{"formula": "litharge (PbO)", "case": "shear strain of +2.25% between the [100] and [001] directions", "xc": "HSE06", "theoretical smallest direct gap [eV]": 3.261, "measured": "unstrained PbO (P4/nmm): smallest direct gap 2.84 eV (300 K, optical absorption)"}
{"formula": "LuFeGe₂", "sg": "Cmcm", "case": "(001) biaxial strain, ε = -1.5%", "xc": "HSE06", "volume per atom [Å³/atom]": 17.1}
{"formula": "C₃H₉ISn", "sg": "P2₁/m", "case": "1.5 GPa", "xc": "HSE06+D3(BJ)", "volume per atom [Å³/atom]": 11.5}
{"formula": "gray Se", "case": "uniaxial [11-20] strain of +4.5%", "xc": "MACE-MPA-0+D3(BJ) (machine-learned potential)", "remark": "without LO-TO splitting", "highest Γ-point phonon frequency [cm^-1]": 210, "measured": "unstrained Se (trigonal, P3121): highest zone-centre phonon 233 cm⁻¹ (vibrational spectroscopy)"}
{"formula": "δ-WC", "case": "uniaxial [11-20] strain of -3%", "xc": "PBEsol", "average DOS within approximately ±0.2 eV of the Fermi level [states/eV per atom]": 0.138, "elastic strain energy [meV atom⁻¹]": 19.73, "uniaxial stress σ (positive in tension) [GPa]": -21.41}
{"formula": "Ti6AgAu", "sg": "Pm-3", "xc": "PBEsol", "theoretical band gap [eV]": 0.00}
{"formula": "HfAu₄", "sg": "I4/m", "xc": "HSE06", "E_form [eV/atom]": -0.42}
{"formula": "CsK2MnSe4", "sg": "I-42m", "case": "spins up-up-down", "xc": "AM05", "maximum atom-resolved spin moment [μB]": 1.837, "energy difference ΔE with respect to the FM-initialised solution [meV per Mn atom]": -3.597}